Relaxed structures from a DFT study of Ta on Al's site in LaAlO3 (R-3c)

They can include metastable forms and reference structures, such as a clean host or a free molecule. Learned potentials proposed many of the starting structures, and made any amorphous part.

A periodic cell (Al15La16O48Ta, charge +2), relaxed in r2SCAN:
80
Lattice="-5.3688 3.0997 8.7405 -5.3688 -3.0997 -8.7405 0 -6.1993 8.7405" pbc="T T T"
La -5.369 -3.097 -5.352
Al -2.685 -1.55 -4.369
O -5.235 -4.642 -3.278
O -6.771 -2.437 -3.276
O -4.091 -2.212 -3.269
Al -5.369 -3.1 -2.187
La -5.353 -6.079 -1.126
O -6.659 -3.97 -1.104
O -3.978 -3.785 -1.097
La -7.956 -1.622 -1.126
O -5.476 -1.559 -1.091
La -2.797 -1.595 -1.127
Al -2.685 -4.65 0.001
Al -5.37 0 0.001
Ta -0.001 0 0.001
O -5.15 -7.706 1.115
O -6.763 -5.568 1.065
O -4.082 -5.271 1.123
O -7.894 -3.118 1.11
La -5.371 -3.101 1.12
O -2.527 -3.065 1.058
O -9.468 -0.977 1.121
O -4.123 -0.893 1.117
O -6.809 -0.652 1.071
O -1.479 -0.599 1.132
Al -5.362 -6.169 2.207
Al -8.031 -1.572 2.207
Al -2.715 -1.558 2.208
O -6.643 -7.125 3.245
O -3.959 -6.831 3.306
La -8.044 -4.638 3.288
O -5.54 -4.648 3.288
La -2.698 -4.645 3.29
O -9.309 -2.465 3.299
O -3.953 -2.478 3.275
O -6.624 -2.187 3.283
O -1.254 -2.19 3.254
O -8.219 0.005 3.258
La -5.366 -0.013 3.289
O -2.853 -0.017 3.312
Al -5.37 -3.1 4.371
Al -0.001 -3.1 4.371
Al -2.685 1.55 4.371
O -7.886 -6.183 5.43
O -1.431 -3.734 5.444
O -6.78 0.631 5.436
La -5.374 -6.188 5.455
O -2.521 -6.205 5.484
O -9.485 -4.009 5.489
O -4.115 -4.013 5.458
O -6.786 -3.722 5.466
La -8.041 -1.555 5.453
O -5.199 -1.552 5.454
La -2.696 -1.562 5.453
O -4.096 0.925 5.498
Al -8.023 -4.641 6.534
Al -2.709 -4.628 6.535
Al -5.377 -0.032 6.535
O -9.26 -5.6 7.61
O -6.617 -5.305 7.626
O -1.272 -5.222 7.621
La -5.369 -3.099 7.621
O -2.845 -3.081 7.632
O -6.657 -0.929 7.62
O -5.588 1.506 7.627
O -3.931 -5.547 7.672
O -8.211 -3.135 7.684
O -3.976 -0.632 7.677
Al -2.685 -1.551 8.742
O -5.264 -4.641 9.834
O -6.76 -2.415 9.839
O -4.081 -2.231 9.846
La -7.944 -4.604 9.87
La -2.783 -4.578 9.868
La -5.383 -0.121 9.871
Al -5.37 -3.1 10.93
O -6.648 -3.989 12.011
O -3.969 -3.764 12.018
O -5.505 -1.557 12.021
La -5.371 -3.102 14.094

A periodic cell (Al15La16O48Ta, atomic moments summing to 1.6 μB), relaxed in r2SCAN:
80
Lattice="-5.3688 3.0997 8.7405 -5.3688 -3.0997 -8.7405 0 -6.1993 8.7405" pbc="T T T"
La -5.384 -3.085 -5.477
Al -2.685 -1.55 -4.37
O -5.239 -4.656 -3.263
O -6.755 -2.442 -3.301
O -4.076 -2.23 -3.287
Al -5.353 -3.092 -2.201
La -5.368 -6.105 -1.1
O -6.655 -3.945 -1.099
O -3.969 -3.755 -1.086
La -7.99 -1.613 -1.104
La -2.71 -1.559 -1.085
O -5.477 -1.532 -1.127
Al -2.685 -4.649 0.001
Al -5.37 0 0.001
Ta 0 -0.001 0.001
O -6.777 -5.578 1.037
O -6.808 -0.676 1.042
O -4.082 -5.248 1.128
La -5.366 -3.097 1.105
O -2.515 -3.085 1.076
O -9.421 -1.148 1.061
O -4.155 -0.929 1.122
O -1.548 -0.609 1.136
O -5.158 -7.637 1.167
O -7.842 -3.179 1.169
Al -5.371 -6.148 2.209
Al -8.032 -1.584 2.198
Al -2.718 -1.56 2.208
O -8.248 0.039 3.196
O -6.666 -7.085 3.259
La -8.067 -4.659 3.292
La -2.669 -4.652 3.285
O -5.578 -4.612 3.254
O -9.286 -2.465 3.333
O -3.938 -2.484 3.29
O -1.247 -2.178 3.26
O -6.613 -2.13 3.305
La -5.371 0.017 3.279
O -2.865 -0.007 3.303
O -3.969 -6.769 3.363
Al -5.369 -3.1 4.371
Al -0.001 -3.1 4.371
Al -2.685 1.549 4.371
O -7.875 -6.194 5.44
O -4.126 -4.071 5.437
O -1.454 -3.735 5.41
O -6.77 0.57 5.379
La -5.37 -6.215 5.461
O -2.492 -6.239 5.547
O -9.492 -4.022 5.483
O -6.801 -3.715 5.452
O -5.163 -1.587 5.489
La -8.071 -1.547 5.456
La -2.676 -1.542 5.45
O -4.074 0.886 5.483
Al -8.021 -4.64 6.534
Al -2.707 -4.616 6.545
Al -5.368 -0.052 6.534
O -9.19 -5.59 7.606
O -6.584 -5.272 7.619
La -5.37 -3.105 7.637
O -2.896 -3.021 7.574
O -6.656 -0.953 7.614
O -5.582 1.438 7.575
O -3.93 -5.527 7.699
O -1.319 -5.051 7.683
O -8.222 -3.114 7.666
O -3.963 -0.622 7.705
Al -2.685 -1.55 8.742
La -8.027 -4.643 9.829
La -2.751 -4.587 9.848
O -6.769 -2.444 9.827
O -4.085 -2.254 9.841
La -5.37 -0.092 9.842
O -5.262 -4.667 9.869
Al -5.386 -3.108 10.943
O -6.663 -3.968 12.031
O -3.985 -3.757 12.045
O -5.501 -1.544 12.005
La -5.355 -3.115 14.221

A periodic cell (Al15La16O48Ta, charge -2), relaxed in r2SCAN with forces of up to 0.20 eV/Å left:
80
Lattice="-5.3688 3.0997 8.7405 -5.3688 -3.0997 -8.7405 0 -6.1993 8.7405" pbc="T T T"
La -5.39 -3.122 -5.667
O -5.236 -4.584 -3.407
O -6.682 -2.318 -3.32
O -3.99 -2.199 -3.18
Al -5.351 -3.107 -2.242
O -6.719 -4 -1.232
La -5.393 -6.157 -1.091
O -4.039 -3.899 -1.114
La -7.968 -1.601 -1.101
La -2.734 -1.507 -1.081
O -5.458 -1.63 -1.028
O -5.223 -7.496 0.943
O -2.555 -3.007 0.941
O -7.868 -3.084 1.018
O -9.151 -0.866 0.993
O -6.71 -5.401 1.066
La -5.36 -3.1 1.066
O -4.092 -0.784 1.098
O -4.008 -5.208 1.233
O -6.638 -0.668 1.208
O -1.59 -0.568 1.163
Al -5.371 -6.153 2.187
Al -7.991 -1.588 2.188
Al -2.745 -1.561 2.18
O -6.74 -7.115 3.128
O -4.041 -2.503 3.143
O -9.389 -2.477 3.158
O -4.041 -6.966 3.278
La -8.068 -4.675 3.278
La -2.654 -4.665 3.28
O -6.711 -2.332 3.302
O -1.357 -2.321 3.251
La -5.369 0.035 3.289
O -5.531 -4.723 3.385
O -8.155 -0.074 3.352
O -2.865 -0.087 3.398
Al -5.368 -3.099 4.361
O -7.869 -6.114 5.323
O -5.203 -1.476 5.333
La -5.368 -6.233 5.438
O -2.58 -6.125 5.374
O -4.026 -3.87 5.416
La -8.074 -1.536 5.446
La -2.67 -1.528 5.446
O -6.694 0.77 5.447
O -9.38 -3.876 5.47
O -6.696 -3.698 5.576
O -1.347 -3.72 5.565
O -3.993 0.915 5.596
Al -7.992 -4.639 6.54
Al -2.747 -4.61 6.533
Al -5.365 -0.049 6.534
O -4.101 -5.528 7.514
O -6.729 -0.993 7.489
O -9.15 -5.636 7.552
O -6.647 -5.414 7.626
La -5.381 -3.096 7.647
O -1.588 -5.323 7.734
O -2.875 -3.115 7.702
O -4.028 -0.802 7.655
O -8.185 -3.196 7.782
O -5.507 1.288 7.784
Al -5.369 -6.201 8.73
Al -8.053 -1.551 8.73
Al -2.684 -1.55 8.73
O -5.281 -4.569 9.748
La -8.004 -4.691 9.8
La -2.764 -4.599 9.824
O -6.698 -2.304 9.834
La -5.348 -0.045 9.813
O -4.019 -2.202 9.951
Al -5.386 -3.094 10.964
O -6.747 -4.002 11.9
O -4.053 -3.883 12.039
O -5.499 -1.612 12.124
Al -8.052 -4.649 13.102
Al -2.683 -4.65 13.101
Al -5.369 0.001 13.101
La -5.344 -3.075 14.373
Ta -5.37 -3.1 17.467

A periodic cell (Al15La16O48Ta, charge -1, atomic moments summing to 2.3 μB), relaxed in r2SCAN with forces of up to 0.11 eV/Å left:
80
Lattice="-5.3688 3.0997 8.7405 -5.3688 -3.0997 -8.7405 0 -6.1993 8.7405" pbc="T T T"
La -5.37 -3.096 -5.422
Al -2.685 -1.55 -4.37
O -6.724 -2.473 -3.349
O -4.039 -2.337 -3.293
O -5.262 -4.723 -3.166
Al -5.367 -3.102 -2.173
O -5.468 -1.481 -1.197
La -5.371 -6.186 -1.113
O -6.689 -3.876 -1.063
La -8.044 -1.533 -1.102
La -2.693 -1.544 -1.08
O -4.011 -3.728 -1.004
Al -2.685 -4.65 0.001
Al -5.369 -0.001 0.001
Ta -0.001 -0.001 0.001
O -6.73 -5.639 0.973
O -9.314 -1.094 1.03
O -4.103 -0.944 1.048
O -4.043 -5.445 1.063
La -5.37 -3.102 1.077
O -6.728 -0.773 1.061
O -1.519 -0.789 1.127
O -2.6 -3.198 1.222
O -7.866 -3.239 1.257
O -5.197 -7.798 1.403
Al -5.367 -6.172 2.221
Al -8.015 -1.576 2.211
Al -2.73 -1.57 2.222
O -5.506 -4.539 3.132
O -8.203 0.102 3.138
O -2.812 0.07 3.203
O -6.704 -6.946 3.328
La -8.054 -4.666 3.285
La -2.676 -4.649 3.284
O -9.35 -2.342 3.334
O -3.999 -2.332 3.339
La -5.365 0.016 3.264
O -4.003 -6.744 3.442
O -1.309 -2.169 3.358
O -6.667 -2.123 3.385
Al -5.37 -3.1 4.371
Al -0.001 -3.1 4.372
Al -2.685 1.55 4.371
O -6.737 0.545 5.301
O -4.072 -4.076 5.357
O -9.43 -4.031 5.384
O -6.739 -3.867 5.405
O -1.39 -3.86 5.407
O -4.035 0.744 5.413
O -7.926 -6.271 5.54
La -5.376 -6.215 5.478
La -8.063 -1.55 5.458
La -2.68 -1.536 5.46
O -2.536 -6.302 5.604
O -5.232 -1.66 5.61
Al -8.01 -4.63 6.52
Al -2.724 -4.624 6.532
Al -5.373 -0.029 6.521
O -5.542 1.598 7.338
O -8.141 -3.002 7.521
O -2.876 -2.961 7.485
O -9.22 -5.411 7.617
O -4.012 -5.426 7.68
O -6.636 -5.255 7.695
O -1.425 -5.107 7.711
La -5.37 -3.096 7.667
O -6.698 -0.754 7.678
O -4.009 -0.561 7.769
Al -2.685 -1.55 8.741
O -6.729 -2.473 9.748
La -8.047 -4.658 9.823
La -2.694 -4.666 9.843
O -4.05 -2.323 9.807
O -5.272 -4.719 9.939
La -5.373 -0.012 9.855
Al -5.372 -3.098 10.916
O -5.476 -1.476 11.908
O -6.7 -3.862 12.035
O -4.014 -3.727 12.089
La -5.365 -3.105 14.162

A periodic cell (Al15La16O48Ta, charge +1, atomic moments summing to 0.8 μB), relaxed in r2SCAN with forces of up to 0.16 eV/Å left:
80
Lattice="-5.3688 3.0997 8.7405 -5.3688 -3.0997 -8.7405 0 -6.1993 8.7405" pbc="T T T"
La -5.375 -3.097 -5.45
Al -2.687 -1.554 -4.371
O -5.245 -4.642 -3.299
O -6.766 -2.427 -3.289
O -4.086 -2.218 -3.277
Al -5.37 -3.104 -2.211
La -5.356 -6.09 -1.111
O -6.666 -3.972 -1.121
O -3.983 -3.795 -1.109
La -7.965 -1.618 -1.108
O -5.475 -1.564 -1.099
La -2.791 -1.597 -1.114
Al -2.687 -4.654 -0.001
Al -5.371 -0.004 -0.001
O -6.762 -5.572 1.045
O -2.525 -3.064 1.035
O -5.115 -7.642 1.088
O -4.075 -5.235 1.143
O -7.861 -3.143 1.122
La -5.371 -3.105 1.115
O -9.428 -1.049 1.088
O -4.157 -0.909 1.133
O -6.809 -0.653 1.059
O -1.553 -0.601 1.109
Al -5.362 -6.162 2.198
Al -8.026 -1.582 2.199
Al -2.725 -1.566 2.199
O -6.654 -7.13 3.225
O -1.251 -2.203 3.233
O -8.226 0.007 3.239
O -3.963 -6.818 3.317
La -8.061 -4.657 3.289
O -5.569 -4.65 3.288
La -2.678 -4.656 3.294
O -9.298 -2.48 3.301
O -3.945 -2.506 3.27
O -6.615 -2.17 3.284
La -5.367 0.002 3.293
O -2.862 -0.033 3.325
Al -5.371 -3.104 4.369
Al -0.002 -3.104 4.37
Al -2.687 1.546 4.37
O -7.878 -6.174 5.414
La -5.372 -6.212 5.446
O -1.444 -3.728 5.439
La -8.064 -1.55 5.445
La -2.683 -1.554 5.447
O -6.779 0.611 5.422
O -2.516 -6.214 5.5
O -9.489 -4.003 5.505
O -4.128 -4.038 5.456
O -6.796 -3.702 5.469
O -5.174 -1.558 5.452
O -4.087 0.922 5.515
Al -8.017 -4.642 6.54
Al -2.716 -4.625 6.541
Al -5.381 -0.044 6.541
O -9.188 -5.607 7.629
O -6.584 -5.298 7.606
La -5.37 -3.1 7.627
O -2.879 -3.063 7.616
O -6.667 -0.972 7.596
O -3.933 -5.555 7.681
O -1.315 -5.16 7.652
O -8.217 -3.143 7.703
O -3.978 -0.634 7.694
O -5.628 1.435 7.652
Al -2.687 -1.554 8.74
Ta -5.369 3.096 8.74
La -7.954 -4.613 9.85
O -5.269 -4.644 9.838
La -2.78 -4.584 9.847
O -6.761 -2.414 9.849
O -4.077 -2.234 9.861
La -5.383 -0.12 9.851
Al -5.372 -3.104 10.95
O -6.658 -3.99 12.016
O -3.978 -3.781 12.029
O -5.498 -1.566 12.039
La -5.366 -3.109 14.19

A periodic cell (Al39La40O120Ta, charge +2), relaxed in r2SCAN:
200
Lattice="-2.6844 -4.6495 13.1107 8.0532 7.7492 8.7405 -13.4219 1.5498 4.3702" pbc="T T T"
Ta 0 0 0
O -2.859 -0.01 3.295
O -1.261 2.17 3.262
O 1.421 2.474 3.288
La -0.001 -0.002 3.406
Al -2.69 1.548 4.374
Al -8.047 1.554 4.37
O -9.488 0.911 5.45
O -6.796 0.643 5.47
O -1.418 0.635 5.465
O -4.11 0.922 5.467
O 1.258 0.907 5.462
O -7.915 3.105 5.469
La -5.368 3.102 5.467
O -2.523 3.101 5.453
La -0.007 3.106 5.475
O 2.842 3.096 5.463
Al 2.665 4.635 6.548
Al -5.367 0.004 6.556
Al -0.001 0 6.58
Al -2.684 4.649 6.556
O -3.94 -0.637 7.639
O -10.907 1.553 7.637
La -2.686 1.553 7.641
O -9.318 3.743 7.64
O -3.949 3.735 7.638
O 1.41 3.739 7.64
O 4.092 3.995 7.647
La 5.254 6.148 7.606
O -6.627 -0.912 7.651
O -1.261 -0.916 7.657
O -9.303 -0.631 7.653
La -8.036 1.548 7.657
O -5.527 1.548 7.653
O -0.158 1.548 7.654
O -6.632 4.01 7.652
O -1.268 4.008 7.651
Al -8.053 -1.55 8.741
Al -2.686 -1.546 8.738
Al -10.739 3.103 8.743
Al -5.364 3.099 8.737
Al 0 3.1 8.74
O -1.432 -2.469 9.847
O -4.118 -2.178 9.821
O -13.266 0.006 9.833
La -10.728 -0.003 9.845
O -7.894 -0.001 9.837
La -5.377 0.01 9.821
O -2.53 0.002 9.841
La 0.011 0.019 9.828
O -9.472 2.189 9.825
O -4.099 2.193 9.824
O 1.272 2.196 9.828
O -6.785 2.459 9.838
O -1.414 2.46 9.836
La -8.055 4.636 9.826
O -5.195 4.644 9.823
La -2.674 4.639 9.818
O 0.156 4.646 9.832
La 2.671 4.634 9.839
O -1.419 6.842 9.841
O 3.934 6.831 9.841
O 1.26 7.104 9.821
O 6.573 7.138 9.864
Al -5.398 -3.077 10.901
Al -8.056 1.55 10.928
Al 2.685 1.55 10.926
Al -2.684 1.575 10.916
Al -5.373 6.162 10.9
Al 0.02 6.188 10.915
Al 5.334 6.183 10.951
O -3.956 -3.676 11.989
O -10.891 -1.554 12.023
O -0.169 -1.563 12.034
La -13.41 -1.545 12.008
La -8.066 -1.54 12.01
O -5.538 -1.54 12.009
La -2.673 -1.422 11.978
O -9.322 0.636 12.012
O 1.409 0.635 12.006
O -3.958 0.662 12.013
O -12 0.91 12.017
O -6.64 0.914 12.028
O -1.281 0.899 12.02
La -10.735 3.1 12.021
O -8.219 3.093 12.024
La -5.369 3.083 12.008
O -2.838 3.112 12.01
La 0.002 3.098 12.022
O 2.523 3.092 12.024
O -6.637 5.268 12.004
O -1.268 5.31 12.015
O 4.104 5.268 12.021
O 1.423 5.55 12.014
O -3.956 5.574 12.033
O -5.579 7.708 11.994
La -2.581 7.676 11.976
O -0.133 7.746 12.014
La 2.67 7.745 12.029
Al -10.736 0.006 13.11
Al -5.375 0.003 13.111
Al 0.002 0.009 13.114
Al -8.055 4.641 13.108
Al -2.678 4.646 13.111
Al 2.683 4.644 13.112
La -10.723 -3.096 14.193
O -7.919 -3.097 14.208
O -2.474 -3.058 14.228
La -5.471 -3.026 14.247
O -9.476 -0.9 14.208
O -4.097 -0.924 14.189
O -6.785 -0.66 14.207
O -12.157 -0.618 14.2
O -1.417 -0.619 14.217
O -5.216 1.538 14.211
La 2.682 1.549 14.201
O -10.576 1.558 14.197
La -8.055 1.55 14.201
La -2.686 1.567 14.212
O 0.165 1.557 14.197
O -1.414 3.736 14.194
O 3.947 3.739 14.204
O -6.773 3.75 14.201
O -9.462 4.014 14.215
O -4.096 3.988 14.207
O 1.268 4.014 14.209
La -5.382 6.072 14.243
O -7.885 6.212 14.187
O -2.516 6.19 14.212
La 0.012 6.191 14.212
O 2.838 6.204 14.198
La 5.358 6.192 14.214
O -4.097 8.325 14.232
Al -13.387 -1.533 15.27
Al -8.073 -1.538 15.307
Al -2.68 -1.513 15.322
Al -5.37 3.074 15.305
Al 0.002 3.1 15.293
Al -2.656 7.727 15.321
O -14.626 -2.489 16.357
O -9.312 -2.455 16.401
O -11.987 -2.182 16.38
O -6.634 -2.193 16.381
La -10.724 0.015 16.382
O -8.208 0.003 16.39
La -5.376 0.01 16.404
O -2.857 0.006 16.398
La 0.002 0.013 16.395
O -6.639 2.189 16.386
O -1.268 2.19 16.383
O -9.325 2.454 16.393
O -3.955 2.457 16.397
O 1.419 2.461 16.396
La -8.065 4.631 16.393
O -5.524 4.647 16.38
La -2.677 4.64 16.399
O 5.214 4.643 16.389
O -0.159 4.651 16.385
La 2.675 4.653 16.377
O -3.935 6.827 16.4
O -6.622 7.118 16.374
Al -8.053 1.55 17.482
Al 2.686 1.546 17.478
Al -2.689 1.551 17.484
Al -5.367 6.195 17.483
La -13.307 -1.497 18.615
O -6.784 0.642 18.571
O -1.421 0.64 18.569
O -12.144 0.655 18.574
O -9.463 0.911 18.582
O -4.103 0.915 18.584
O 1.264 0.907 18.581
O -7.894 3.102 18.567
La -5.366 3.096 18.578
O -2.526 3.101 18.569
La -0.018 3.103 18.566
O 2.854 3.097 18.584
O -4.113 5.286 18.583
O 1.249 5.281 18.569
O -6.792 5.564 18.564
O -1.426 5.562 18.57
Al -8.052 4.649 19.642
Al -10.718 0.015 19.674
Al -2.685 4.645 19.666
La -8.046 1.542 20.748
O -5.53 1.548 20.769
La -2.682 1.547 20.757
O -0.137 1.544 20.753
O -10.896 1.554 20.758
O -9.31 3.742 20.759
O -3.943 3.727 20.754
O 1.435 3.739 20.772
O -6.634 4.014 20.756
O -1.257 4.007 20.752
Al -5.363 3.101 21.848
Al -0.006 3.096 21.852
La -8.051 4.651 22.815
O -9.474 2.175 22.933
O -5.193 4.659 22.927
O -6.791 2.479 22.959

A periodic cell (Al15La16O48Ta, charge +2), relaxed in HSE06:
80
Lattice="-5.3688 3.0997 8.7405 -5.3688 -3.0997 -8.7405 0 -6.1993 8.7405" pbc="T T T"
La -5.369 -3.098 -5.35
Al -2.685 -1.55 -4.369
O -5.208 -4.639 -3.281
O -6.78 -2.453 -3.275
O -4.102 -2.186 -3.264
Al -5.369 -3.1 -2.186
La -5.355 -6.078 -1.129
O -6.652 -3.989 -1.109
O -3.971 -3.773 -1.098
La -7.956 -1.625 -1.126
O -5.496 -1.562 -1.087
La -2.801 -1.598 -1.126
Al -2.685 -4.65 0.001
Al -5.37 0 0.001
Ta -0.001 0 0.001
O -5.121 -7.709 1.105
O -6.772 -5.587 1.063
O -4.092 -5.246 1.128
O -7.867 -3.114 1.105
La -5.369 -3.099 1.126
O -2.5 -3.06 1.051
O -9.485 -0.993 1.117
O -4.132 -0.911 1.117
O -6.82 -0.627 1.074
O -1.484 -0.568 1.134
Al -5.363 -6.17 2.206
Al -8.031 -1.571 2.207
Al -2.714 -1.558 2.208
O -6.633 -7.152 3.239
O -3.95 -6.814 3.306
O -5.567 -4.652 3.293
La -8.042 -4.638 3.29
La -2.7 -4.647 3.292
O -9.298 -2.489 3.294
O -3.942 -2.505 3.271
O -6.614 -2.169 3.283
O -1.243 -2.172 3.253
O -8.246 0.002 3.262
La -5.365 -0.017 3.291
O -2.879 -0.022 3.319
Al -5.37 -3.1 4.371
Al -0.001 -3.1 4.371
Al -2.685 1.55 4.371
O -7.86 -6.178 5.423
O -1.441 -3.711 5.448
O -6.79 0.615 5.437
La -5.374 -6.184 5.452
O -2.493 -6.202 5.481
O -9.496 -4.027 5.489
O -4.125 -4.031 5.459
O -6.797 -3.695 5.471
La -8.038 -1.552 5.45
La -2.697 -1.562 5.452
O -5.172 -1.548 5.45
O -4.106 0.952 5.504
Al -8.025 -4.642 6.535
Al -2.708 -4.629 6.536
Al -5.377 -0.03 6.536
O -9.256 -5.632 7.608
O -6.607 -5.288 7.625
O -1.254 -5.208 7.625
La -5.37 -3.1 7.616
O -2.872 -3.086 7.637
O -6.647 -0.954 7.615
O -5.618 1.51 7.637
O -3.919 -5.572 7.668
O -8.24 -3.14 7.691
O -3.968 -0.613 7.68
Al -2.685 -1.55 8.741
O -5.244 -4.637 9.829
O -6.768 -2.428 9.84
La -7.939 -4.603 9.868
La -2.783 -4.575 9.868
O -4.087 -2.211 9.852
La -5.385 -0.122 9.871
Al -5.37 -3.1 10.929
O -6.637 -4.014 12.006
O -3.959 -3.747 12.017
O -5.531 -1.561 12.024
La -5.37 -3.102 14.092

A periodic cell (Al15La16O48Ta, net moment 2 μB), relaxed in HSE06:
80
Lattice="-5.3688 3.0997 8.7405 -5.3688 -3.0997 -8.7405 0 -6.1993 8.7405" pbc="T T T"
La -5.391 -3.084 -5.477
Al -2.685 -1.55 -4.369
O -5.205 -4.652 -3.266
O -6.767 -2.464 -3.302
O -4.086 -2.2 -3.279
Al -5.353 -3.091 -2.201
La -5.368 -6.101 -1.093
O -6.644 -3.971 -1.105
O -3.956 -3.734 -1.086
La -7.989 -1.617 -1.099
La -2.714 -1.557 -1.08
O -5.508 -1.535 -1.123
Al -2.685 -4.65 0.001
Al -5.37 0 0.001
Ta -0.001 -0.001 0.001
O -6.788 -5.595 1.038
O -6.822 -0.645 1.048
O -4.091 -5.211 1.137
La -5.367 -3.097 1.11
O -2.481 -3.079 1.069
O -9.432 -1.178 1.056
O -4.167 -0.949 1.122
O -5.111 -7.621 1.157
O -7.813 -3.176 1.162
O -1.558 -0.576 1.153
Al -5.367 -6.149 2.207
Al -8.036 -1.586 2.194
Al -2.718 -1.557 2.208
O -6.651 -7.121 3.25
O -8.285 0.035 3.197
La -8.067 -4.658 3.291
O -5.606 -4.619 3.261
La -2.67 -4.649 3.292
O -9.276 -2.493 3.327
O -3.928 -2.511 3.282
O -1.236 -2.156 3.261
O -6.604 -2.112 3.304
La -5.372 0.018 3.282
O -2.9 -0.012 3.314
O -3.954 -6.747 3.366
Al -5.37 -3.1 4.371
Al -0.001 -3.1 4.371
Al -2.685 1.55 4.371
O -7.839 -6.187 5.428
O -4.135 -4.088 5.439
O -1.463 -3.707 5.415
O -6.785 0.547 5.376
La -5.367 -6.218 5.461
O -2.454 -6.235 5.545
O -9.503 -4.044 5.481
O -6.811 -3.688 5.46
La -8.07 -1.55 5.451
O -5.134 -1.581 5.481
La -2.672 -1.542 5.452
O -4.088 0.921 5.492
Al -8.021 -4.643 6.535
Al -2.704 -4.614 6.548
Al -5.372 -0.051 6.535
O -9.181 -5.623 7.589
O -6.572 -5.25 7.621
La -5.372 -3.103 7.632
O -2.926 -3.024 7.58
O -6.648 -0.989 7.605
O -5.628 1.421 7.586
O -3.917 -5.555 7.695
O -1.308 -5.021 7.686
O -8.258 -3.121 7.674
O -3.952 -0.605 7.704
Al -2.685 -1.55 8.741
La -8.026 -4.644 9.821
La -2.75 -4.582 9.841
O -6.783 -2.466 9.829
O -4.095 -2.229 9.847
La -5.372 -0.098 9.835
O -5.232 -4.665 9.865
Al -5.386 -3.109 10.943
O -6.654 -4 12.021
O -3.972 -3.736 12.044
O -5.534 -1.548 12.009
La -5.348 -3.117 14.22

A periodic cell (Al15La16O48Ta, charge -1, net moment 3 μB), relaxed in HSE06 with forces of up to 0.14 eV/Å left:
80
Lattice="-5.3688 3.0997 8.7405 -5.3688 -3.0997 -8.7405 0 -6.1993 8.7405" pbc="T T T"
La -5.385 -3.084 -5.428
Al -2.685 -1.55 -4.369
O -6.735 -2.502 -3.353
O -4.05 -2.312 -3.294
O -5.223 -4.73 -3.159
Al -5.363 -3.102 -2.177
O -5.503 -1.48 -1.2
La -5.375 -6.187 -1.108
O -6.667 -3.91 -1.064
La -8.051 -1.536 -1.099
La -2.684 -1.54 -1.071
O -3.995 -3.696 -1
Al -2.686 -4.65 0.001
Al -5.37 0 0.001
Ta -0.001 0 0.001
O -6.744 -5.666 0.968
O -9.319 -1.159 1.01
O -4.061 -5.412 1.063
La -5.365 -3.108 1.075
O -4.134 -0.979 1.053
O -6.751 -0.739 1.054
O -1.574 -0.729 1.126
O -2.559 -3.196 1.223
O -7.819 -3.253 1.267
O -5.156 -7.794 1.427
Al -5.366 -6.17 2.224
Al -8.016 -1.58 2.203
Al -2.734 -1.565 2.222
O -5.543 -4.536 3.13
O -8.247 0.106 3.124
O -2.857 0.073 3.206
O -6.691 -6.97 3.33
La -8.061 -4.674 3.285
La -2.674 -4.65 3.285
O -9.328 -2.375 3.338
O -3.979 -2.366 3.341
La -5.368 0.024 3.259
O -6.654 -2.092 3.387
O -1.292 -2.138 3.357
O -3.988 -6.708 3.457
Al -5.369 -3.1 4.371
Al -0.001 -3.1 4.371
Al -2.685 1.549 4.371
O -6.751 0.508 5.285
O -9.447 -4.062 5.386
O -4.085 -4.109 5.355
O -6.76 -3.834 5.4
O -1.411 -3.824 5.405
O -4.049 0.772 5.413
O -7.883 -6.273 5.535
La -5.371 -6.225 5.482
La -8.065 -1.55 5.458
La -2.681 -1.525 5.456
O -2.493 -6.305 5.619
O -5.197 -1.663 5.612
Al -8.005 -4.635 6.52
Al -2.723 -4.62 6.539
Al -5.373 -0.029 6.518
O -5.583 1.595 7.316
O -8.179 -3.004 7.519
O -2.92 -2.946 7.475
O -9.164 -5.472 7.616
O -3.988 -5.462 7.688
O -6.604 -5.221 7.688
O -1.421 -5.04 7.733
La -5.373 -3.092 7.666
O -6.678 -0.788 7.68
O -3.996 -0.533 7.774
Al -2.685 -1.55 8.742
O -6.743 -2.504 9.742
La -8.055 -4.661 9.814
La -2.688 -4.664 9.842
O -4.072 -2.29 9.806
O -5.236 -4.719 9.942
La -5.362 -0.013 9.851
Al -5.377 -3.098 10.919
O -5.517 -1.47 11.902
O -6.688 -3.888 12.037
O -4.005 -3.698 12.096
La -5.357 -3.116 14.172
